First-principles data

1. BePbN2 (I-42d): MACE-MPA-0 (machine-learned potential) lowest optical phonon frequency at Γ (imaginary shown as negative) 100.2 1/cm
2. LaCoGe3 (I4mm): HSE06 ΔEf -0.5 eV atom⁻¹
3. TiCo5Pt4 (P4/mmm): PBEsol+DMFT largest paramagnetic-state d-shell local moment at long times 1.642 μB, largest instantaneous d-shell magnetic moment 1.902 μB, mass enhancement factor 3.661
4. KUCuSe3 (Cmcm): PBEsol cell length a 4.014 Å, cell length b 14.50 Å, length of lattice vector c 10.47 Å, volumetric mass density 6.295 g cm⁻³, mean NN distance 2.630 Å; vs expt.: a = 4.112, b = 14.437, c = 10.675 Å (single crystal, 296 K, single-crystal X-ray diffraction, on the paper's own axes)
5. TaPt3Se8 (C2/m), +1.6% uniaxial strain along [001]: HSE03 near-Fermi-level density of states (DOS, window half-width ≈ 0.4 eV) 0.231 states/eV per atom
6. MgLaNi2Bi2 (P-3m1): RPA@r²SCAN ΔEf -0.5 eV atom⁻¹
7. ZnAl2O4 spinel, -0.5% uniaxial strain along [110]: r2SCAN calculated bandgap 4.8 eV
8. Sc3ZrPt2 (P4/mmm): PBEsol bulk elastic modulus 110 GPa
9. SO2 (Aea2): LDA CBM effective mass 1.61 m0
10. Rb2PdPtO4 (P1): SevenNet-0 (machine-learned potential) ΔEf -1.0 eV atom⁻¹
11. Sn2S3Se (Pm): r²SCAN+D3(BJ) calculated bandgap 1.1 eV
12. Li2HgSiSe3Te (Cc): PBEsol hole effective mass (harmonic mean over directions) 0.586 m0, ΔE relative to the Cm configuration -1.381 meV/atom